Simulation summary

formula	symmetry	case	experiment	theory	remark	result
SnSi3Ge4	Amm2	-	-	LDA	without LO-TO splitting	maximum zone-center phonon frequency (no LO-TO splitting) 402 1/cm
Sb<sub>2</sub>Te<sub>3</sub>	R-3m	-	highest zone-centre phonon = 165 cm⁻¹ (rhombohedral, Raman spectroscopy)	LDA	without LO-TO splitting	maximum zone-center phonon frequency (no LO-TO splitting) 167 1/cm
ordered WS<sub>0.5</sub>Se<sub>1.5</sub>	-	nanosheet, uniaxial strain ε<sub>yy</sub> = +2%, y in-plane and ⊥ shortest lattice vector	-	SCAN	-	direction-averaged hole mass m<sub>h</sub> (harmonic mean) 0.382 mₑ; ΔE vs. the undeformed cell 4.671 meV atom⁻¹; uniaxial membrane stress (negative in compression) 2.486 N/m
HfWN<sub>2</sub>	P3m1	-	-	PBEsol	-	density of states within about 0.2 eV of the Fermi energy 0.254 states/eV per atom; ⟨v<sub>F</sub>⟩ 2.351 10⁵ m/s
ordered PbS<sub>0.5</sub>Se<sub>0.5</sub>	P4/mmm	+2.4% equibiaxial strain in (110), other strain components zero	-	LDA	-	ΔE vs. the undeformed cell 14.41 meV atom⁻¹; half-trace of the in-plane stress tensor (compression negative) 3.509 GPa
Sc<sub>2</sub>GaN<sub>3</sub>	P-3m1	-2.25% isotropic strain within the (0001) plane	-	vdW-DF-C09	without LO-TO splitting	maximum zone-center phonon frequency (no LO-TO splitting) 682 1/cm
ordered ZrNiGe<sub>0.5</sub>Si<sub>1.5</sub>	Pm	at the lattice parameters of Ti<sub>2</sub>Ni<sub>2</sub>GeSi<sub>3</sub>	-	r2SCAN	-	density of states within about 0.2 eV of the Fermi energy 0.512 states/eV per atom
Ba<sub>3</sub>SrNb<sub>2</sub>O<sub>9</sub>	P-3m1	under +4.5% shear between [1-100] and [11-20]	-	PBE	-	calculated direct gap E<sub>g</sub>,dir 2.998 eV
GeSb<sub>2</sub>Se<sub>4</sub>	R3m	-	-	vdW-DF-C09	-	energy relative to the I-4m2 phase -98.30 meV atom⁻¹
Ruddlesden–Popper KLaTiO<sub>4</sub>	-	-	band gap = 4.09 eV (powder)	AM05+U	-	calculated direct gap E<sub>g</sub>,dir 3.282 eV
Si3Ge2Sn	P3m1	+1% biaxial strain in the (0001) plane	-	LDA	-	cell volume per atom 23 Å³/atom
Cr<sub>2</sub>OSeCl<sub>2</sub>	Pmm2	-	-	rev-vdW-DF2	-	magnetization M 1.0 μ_B/atom